Within r²SCAN+rVV10, corrected for spin-orbit coupling, Cs2HgSe2 [Pbam] is found to have a calculated electronic band gap of 2.18 eV. As measured, it has an optical gap of 3.0 eV (at an unstated temperature, by diffuse reflectance, on a powder). 3C-silicon carbide was studied in HSEsol, where its calculated electronic band gap equals 2.16 eV. In experiments on it, the band gap is 2.36 eV (3C, approximate). Within G0W0 from r²SCAN, B3 beryllium selenide (structure relaxed at the r²SCAN level) is found to have a calculated electronic band gap of 4.28 eV. When it is measured, the band gap is 4.2 eV. Within LC-ωPBE, chalcopyrite silver gallium selenide (structure relaxed at the r²SCAN level) is found to have a calculated electronic band gap of 5.91 eV. Measurements on it find a band gap of 1.77 eV (optical transmission edge). A-type cerium(III) oxide (cell and ions relaxed in r2SCAN+U) was studied in PBEsol with Hubbard-I f levels, where its calculated electronic band gap equals 2.80 eV. Experiment gives it a band gap of 2.4 eV. Th3P4-type Nd3Te4 was studied in r²SCANh (remark: 4f levels left out), where its calculated electronic band gap equals 0.00 eV. chalcopyrite silver indium sulfide [I-42d, tetragonal] (structure relaxed at the r²SCAN level) was studied in HSE06 with spin-orbit coupling, where its calculated electronic band gap equals 1.46 eV. When it is measured, the band gap is 1.87 eV (300 K). famatinite-type Cu3SbSe4 was studied in DFT-HSE06, where its calculated electronic band gap equals 0.28 eV. Measurements on it find a band gap of 0.3 eV (polycrystal, Goldsmid-Sharp thermal gap from the measured Seebeck maximum). Within DFT-HSE06, Ba5(BO3)3F [Pnma, orthorhombic] (structure relaxed at the r²SCAN level) is found to have a calculated electronic band gap of 5.67 eV. Experiment gives it an optical gap of 5.3 eV (orthorhombic, Sr5(BO3)3F type, single crystal, 300 K, optical absorption). chalcopyrite manganese germanium diarsenide (structure relaxed at the r²SCAN level) was studied in B3LYP, where its calculated electronic band gap equals 1.99 eV. Ba5Nb4O15 [P-3m1] was studied in HSEsol, where its calculated electronic band gap equals 4.22 eV. Experiment gives it a band gap of 3.85 eV (layered perovskite). Within DFT (LDA), KY(TeO3)2 [Pnma, orthorhombic] is found to have a calculated electronic band gap of 2.70 eV. Within B3LYP, Sr-åkermanite (strontium magnesium disilicate) is found to have a calculated electronic band gap of 6.57 eV. When it is measured, the optical gap is 7.0 eV (roughly, between 10 K and room temperature, from the excitation spectra of Eu²⁺). Within PBE0, Ba2BiInSe5 [Cmc2_1, orthorhombic] (structure relaxed with r2SCAN+rVV10) is found to have a calculated electronic band gap of 2.40 eV. As measured, Ba2BiInSe5 (Cmc21) has a band gap of 1.4 eV. Within DFT-HSE06, Na2ZnSn2S6 [Fdd2, orthorhombic] (structure relaxed with r2SCAN+rVV10) is found to have a calculated electronic band gap of 2.83 eV. In the lab, Na2ZnSn2S6 (Fdd2) shows a band gap of 2.71 eV (orthorhombic). orthorhombic iodine [Cmce, orthorhombic] (structure relaxed with r2SCAN+rVV10) was studied in an optimally tuned hybrid with spin-orbit coupling, where its calculated electronic band gap equals 1.74 eV. In the lab, it shows a band gap of 1.3 eV.